Simulation summary

Compound  Symmetry  Case  Functional  Remark  Result  lab value
HfSnS2Se2  Pm  sheet, 1 layer  rev-vdW-DF2  doubtful  work function 5.98 eV  -
zinc-blende cadmium selenide  -  -  PBEsol  -  Poisson's ratio (Hill average) 0.366; longitudinal speed of sound in a polycrystal 3.597 km/s; transverse speed of sound in a polycrystal 1.651 km/s; elastic Debye temperature 182.0 K  CdSe (P63mc): Poisson's ratio 0.37, longitudinal speed of sound 3.57 km/s (single crystal, low temperature, resonant Brillouin scattering), transverse speed of sound 1.622 km/s (polycrystal, 295 K, ultrasonic pulse-echo), Debye temperature 181 K
Li2AgSb(100)  Cmcm  4.0 Å thick film  revPBE+D3(BJ)  -  electron affinity 2.63 eV  -
nickel(II) oxide (NiO)  P4_2/mmc  (101)-oriented surface, 9.7 Å thick film  PBEsol  -  computed band gap 0.00 eV  bulk NiO (rocksalt (cubic), Fm-3m): band gap 4.3 eV
LaCo2As2  I4/mmm  (101) surface, 11.4 Å film  PBE  -  work function 4.42 eV  -
RuTe2  Pa-3  Bi substituting for Te, 1 in 16  SCAN  doubtful: it includes the strain energy of another functional's geometry  substitution energy 1.44 eV  -
MgZnSe2  R3m  (11-20) surface, 8.1 Å film  HSE06@PBE  -  computed band gap 3.36 eV  -
CaBe2Ge2  P4/nmm  neutral vacant Be site (4-fold site), supercell size: 30 atoms  PBEsol  -  mean outward shift of the defect site's first shell of neighbours -0.040 Å; largest shift of a host atom 0.082 Å  -
HfSiC2  P3m1  C-site N (next to 1 Hf and 3 Si), on 1 of 18 sublattice sites  r2SCAN  -  lattice constant a 3.340 Å; lattice constant c 5.410 Å; mean distance from the doped site to its 4 nearest neighbours 2.077 Å; change in volume per atom -0.348 %  -
WCrSi4(100)  C2/m  7.7 Å thick film  r2SCAN  doubtful  density of states within about 0.2 eV of the Fermi level 0.503 states/eV per atom  -
AlGaN2  Cm  -  PBEsol  -  computed band gap 2.72 eV  -
TiNb2N3(010)  Cmcm  7.6 Å thick film  PBEsol  -  work function 3.80 eV  -
In3GaAsSb3  Pmm2  neutral In-on-Sb antisite (site 2 of 3), 32-atom simulation cell, with respect to the elemental phases  SevenNet-0 (machine-learned potential)  -  defect formation energy 0.76 eV  -
Ge3Sn3N8  Pm  -  HSE06  -  computed widest gap near the Fermi level 2.066 eV; computed gap between filled and empty levels 2.066 eV  -
Mg2STe  Cm  (010) surface, 4.3 Å film  HSE06  -  electron affinity 2.78 eV  -
Hf2TiC3  Immm  -  PW91  doubtful: it includes the strain energy of another functional's geometry  energy of formation -0.94 eV/atom  -